DFT results

Crystal; Symmetry; Case; Functional; Remark; ΔHf [eV/atom]; lab value
chalcopyrite CuAlSe2; -; -; PBE+D3(BJ); -; -0.5; -
NaLi2TlTe3; No. 123; -; r²SCAN; -; -0.6; -
Ni2InBi; No. 31; -; SevenNet-l3i5 (machine-learned potential); -; 0.0; -
Sn2GeSeTe2; No. 156; -; optB86b-vdW; doubtful: it includes the strain energy of another functional's geometry; -0.3; -
marcasite-type FeSe2; -; -; r2SCAN+rVV10; doubtful: it includes the strain energy of another functional's geometry; -0.3; formation enthalpy = -108.7 kJ/mol (298 K)
CdI2-type NiO2; -; -; LDA; -; -0.9; -
Zn5S4Te; No. 119; -; PET-OMat-S (machine-learned potential); -; -0.7; -
Ti4NbN5; Immm; -; PW91; doubtful: it includes the strain energy of another functional's geometry; -1.8; -
Bi2BrI5; No. 8; -; PET-OMAD-S+D3(BJ) (machine-learned potential); -; -0.8; -
cadmoselite (CdSe); -; -; PBEsol; -; -0.6; formation enthalpy = -143.1 kJ/mol (α, 298.15 K, selected value from second and third law evaluations, vapour pressure and EMF)
Fe2P-type Pt2Ge; No. 189; -; BLYP; doubtful: it includes the strain energy of another functional's geometry; -0.1; -
GaLuIn2O6; No. 146; -; PBE+D3; -; -2.1; -
InAl2P3; No. 156; freestanding sheet, 1 ML; PBEsol; doubtful: it includes the strain energy of another functional's geometry; 0.2; -
Ca2Be4AsP3; No. 8; -; PBE; -; -0.7; -
SnPbSi4C5Ge; No. 8; -; PET-OMat-S (machine-learned potential); -; 0.4; -
L12 ZrAl3; Pm-3m; -; PBEsol; -; -0.5; ZrAl3 (D023 tetragonal (tI16), I4/mmm): formation enthalpy = -206.4 kJ/mol (298 K, solution calorimetry in liquid Al)